Q: What does DFT-PBEsol give for InGaSb₂ (C2, #5)?
A: The Voigt–Reuss–Hill shear modulus is 24.03 GPa, the Hill-averaged Young's modulus is 61.51 GPa, the Poisson's ratio νH in the Hill approximation is 0.280 and the theoretical Vickers hardness (Hv, empirical model) is 3.629 GPa.

Task: estimate the DFT (r2SCAN) result for Fe₂TeS₃ (Pm, #6).
Answer: hole effective mass mh* harmonically averaged over directions 0.659 m_e

In the lab, ZrN (Fm-3m) shows a formation enthalpy of -87 kcal/mol (298 K).
Q: What does DFT-PBEsol give for zirconium mononitride (P6₃/mmc, #194)?
A: The E_f is -1.9 eV/atom.

Task: estimate the DFT (r2SCAN) result for a sheet of Sn3S2Se4 (Cm) (2 layers) (remark: doubtful).
Answer: electron affinity 5.2 eV

As measured, GaSe (P-6m2) has an ionisation energy of 5.4 eV (ultraviolet photoemission in ultrahigh vacuum).
Q: What does PBE+D3(BJ) give for a two-dimensional crystal of gallium(II) selenide (P6̄m2, #187) (4-layer)?
A: The IP is 5.2 eV.

Task: estimate the rev-vdW-DF2 result for LiCuIn2F8 (C2/m) (remark: doubtful).
Answer: Voigt–Reuss–Hill shear modulus 15.78 GPa, Hill-averaged Young's modulus 42.83 GPa, highest Gamma-point phonon wavenumber of the calculated cell 432.5 cm⁻¹, Poisson's ratio νH in the Hill approximation 0.357, speed of sound (longitudinal, polycrystalline) 3.908 km s⁻¹ and isotropic aggregate VS 1.841 km s⁻¹

Q: What does DFT (LDA) give for the Ga₂AlPAs₂(112̄0) surface (P3m1, #156) (4.0 Å thick) (remark: doubtful: it includes the strain energy of another functional's geometry)?
A: The surface formation energy is 0.7 J m-2.

Q: What does DFT (LDA) give for a boron-on-carbon substitution (BC) (next to 6 Zr) in Zr₃TiC₄ (Pm3̄m, #221) (1 out of 16) (remark: doubtful: it includes the strain energy of another functional's geometry)?
A: The substitutional energy is 1.3 eV.

Task: estimate the DFT (LDA) result for the InAl₂Sb₃(112̄0) surface (P3m1, #156) (6.6 Å thick).
Answer: IP 5.0 eV

Task: estimate the DFT-PBE result for a thin film exposing the (112̄0) face of YGa₂ (t ≈ 13 Å, outermost Ga atoms replaced with Li).
Answer: electronic DOS in a window of about ±0.2 eV centered on the Fermi energy 0.828 states/eV per atom

Task: estimate the DFT-PBEsol result for a selenium-on-tellurium substitution (SeTe) in Mg₃CTe (Pm3̄m, #221) (1 out of 8).
Answer: substitutional energy -0.6 eV

Task: estimate the DFT-PBE result for Ga substituting for In (next to 3 N and 1 P) in In2PN (P3m1) (1 in 18).
Answer: substitutional energy 0.1 eV

Task: estimate the DFT (r2SCAN) result for a neutral He interstitial in Rh (Fm-3m) (27-atom cell).
Answer: electronic DOS in a window of about ±0.4 eV centered on the Fermi energy 1.333 states/eV per atom

Task: estimate the DFT-PBEsol result for MnFe₃F₈ (Cmmm, #65) (remark: not the ground state).
Answer: unit cell dimension a 6.678 angstrom, cell length b 6.705 angstrom and lattice parameter c 6.632 angstrom

Q: What does DFT-PBEsol give for the BaNCSCl(010) surface (P2₁/m, #11) (4.6 Å thick)?
A: The electron affinity is 2.3 eV.

Q: What does PBEsol+D3(BJ) give for Li3Cl2Br (I4/mmm)?
A: The atomic volume is 17 Å^3/atom.